DFT results

Measurements on PtBi2 (Pa-3) find a band gap of 0 eV (a metal, no gap). platinum dibismuthide in P3̄m1 was studied in WC, where its calculated energy band gap equals 0.00 eV. Within SCAN, S2MoO9 in P-3m1 (remark: doubtful) is found to have a density of states N(E) averaged over approximately EF ± 0.4 eV of 0.155 states/eV per atom. Within DFT (PBE), Ga2SbAs in Pmm2 (-1% biaxial strain in the (001) plane) is found to have a cell volume per atom of 26.5 Å³/atom. AlScLa₂O₆ in C2/m was studied in SevenNet-0 (machine-learned potential), where its cell volume per atom equals 12.3 Å³/atom. SnZrPb₂O₆ in Amm2 was studied in DFT (PBE), where its total-energy difference E − E(ordered Pmm2) equals -8.630 meV atom⁻¹. ordered NbAs₀.₂₅P₀.₇₅ in C2 (under +4.5% shear between [001] and [010]) was studied in MS2 (remark: doubtful), where its density of states N(E) averaged over approximately EF ± 0.2 eV equals 0.096 states/eV per atom. Within TPSS, AlZr₂ in I4/mcm is found to have a density of states N(E) averaged over approximately EF ± 0.2 eV of 1.078 states/eV per atom. Within DFT-LDA, germanium carbide in P6₃/mmc (at a pressure of 2 GPa) is found to have a lowest optical phonon frequency at Γ (imaginary shown as negative) of 29.35 1/cm. ordered AlP₀.₅As₀.₅ in R3m was studied in SevenNet-0+D3(BJ) (machine-learned potential), where its lowest optical phonon frequency at Γ (imaginary shown as negative) equals 95.22 1/cm. ordered Mg₀.₅Zn₀.₅O in P4/mmm (uniaxial strain ε = -1% along [100]) was studied in LDA (VWN), where its CBM effective mass equals 0.26 mₑ. Within PBE+U, GaFeSr₂F₉ in P2₁ is found to have a largest on-site spin moment of 3.770 μB. WZrSi₄ in Amm2 was studied in PET-OMat-S (machine-learned potential), where its enthalpy of formation equals -0.27 eV/atom. theta-aluminum(III) oxide (+4.5% biaxial strain in (001), no Poisson relaxation) was studied in DFT (PBE), where its CBM effective mass equals 0.34 mₑ. Within DFT (PBEsol), ordered Cd₀.₂Zn₀.₈S₀.₈Se₀.₂ in R3m is found to have a unit-cell parameter a of 3.885 Å, a c of 48.01 Å, a ρ_calc of 4.614 g cm⁻³, an average distance from each atom to its closest neighbor of 2.350 Å, a shortest Zn nearest-neighbour distance of 2.312 Å and a longest center-to-vertex distance in the Zn coordination polyhedron of 2.437 Å. Within HSE06@PBE, a two-dimensional (2D) nanosheet of In₆TeSSe₄ (uniaxially strained in-plane by +3.2%, normal to a shortest lattice vector, remaining dimensions unchanged) (remark: doubtful) is found to have an E_vac − E_VBM of 6.16 eV. Within DFT (PBEsol), PtKRbI₆ in F4̄3m (+1.5% strain along the [111] axis, no transverse cell relaxation) is found to have a strain-induced change in total energy of 0.563 meV atom⁻¹ and a stress along the uniaxial loading direction (positive for tension) of 0.322 GPa. GaIn₄Sb₃N₂ in Imm2 was studied in PET-MAD-S 1.6 (machine-learned potential), where its isotropic shear modulus μ (Hill approximation) equals 28.70 GPa and its E_VRH equals 75.25 GPa. Within HSE06@PBE, GeBi₂Sb₂Te₇ in P3̄m1 (remark: doubtful: the step to a band edge, which was taken from another method's bands, may not hold here) is found to have a calculated energy band gap of 0.44 eV. Within DFT (PBEsol), In₂Sc₂YN₅ in R3̄m is found to have a hole conductivity effective mass (directional harmonic mean) of 0.423 mₑ, an isotropic shear modulus μ (Hill approximation) of 106.2 GPa, an E_VRH of 268.3 GPa, an elastic constant C11 of 365.0 GPa and an elastic constant C12 of 113.7 GPa. GaNb₃ in Pm3̄m was studied in DFT (PBEsol) (remark: doubtful), where its Fermi velocity averaged over the Fermi surface equals 3.264 10⁵ m/s. InPt₂ in P6₃/mmc (at a pressure of 20 GPa) was studied in DFT (PBEsol), where its density of states N(E) averaged over approximately EF ± 0.2 eV equals 0.281 states/eV per atom. Within DFT (r2SCAN), Ag2SnBr4Cl2 in I4/mmm is found to have a cell volume per atom of 27.1 Å³/atom. Measurements on unstrained SiC (R3m) find a volume of 10.33 Å³/atom (diffraction). carborundum in P6̄m2 (biaxial ε∥ = +1.2%, (0001) plane) was studied in DFT-LDA, where its cell volume per atom equals 13.6 Å³/atom. Within MACE-MPA-0 (machine-learned potential), NbHfCo₄Si₄ in Cmmm (biaxial ε∥ = +2.4%, (010) plane) is found to have a cell volume per atom of 13.3 Å³/atom. CoNiGeSi in Pmn21 was studied in rev-vdW-DF2, where its density of states N(E) averaged over approximately EF ± 0.2 eV equals 0.370 states/eV per atom. Experimentally, Ge0.25Si0.75 (diamond-type random alloy, Fd-3m) has a highest zone-centre phonon of 502 cm⁻¹ (film, 300 K, Raman scattering). ordered Ge₀.₂₅Si₀.₇₅ in P4̄m2 (biaxial ε∥ = +2.4%, (100) plane) was studied in DFT (PBE) (remark: without LO-TO splitting), where its top zone-centre optical mode equals 466 1/cm. Experimentally, unstrained KSbS2 (C2/c) has a band gap of 1.67 eV (polycrystal, 300 K, database entry flagged as not calculated). KSbS₂ in C2/c (under +2.25% shear between [001] and [010]) was studied in DFT (r2SCAN), where its calculated lowest direct band-gap energy E_dir equals 1.906 eV. GeSi2O6 in C222 (at 12 GPa) was studied in DFT (r2SCAN), where its CBM effective mass equals 0.56 mₑ. Within SevenNet-l3i5 (machine-learned potential), BiInCu₃Ni₃ in Pm (remark: doubtful: it relaxed to a cell whose proportions differ from the given one's by over 8%) is found to have a cell volume per atom of 14.5 Å³/atom. CSi₅ in P31m was studied in DFT (PBE), where its lowest optical phonon frequency at Γ (imaginary shown as negative) equals 119.3 1/cm. HfZrN2 in P-6m2 (+1% uniaxial strain along [1-100], other dimensions held) was studied in AM05, where its density of states N(E) averaged over approximately EF ± 0.2 eV equals 0.268 states/eV per atom. Within rVV10, aluminium nitride in P6₃/mmc is found to have a CBM effective mass of 0.30 mₑ.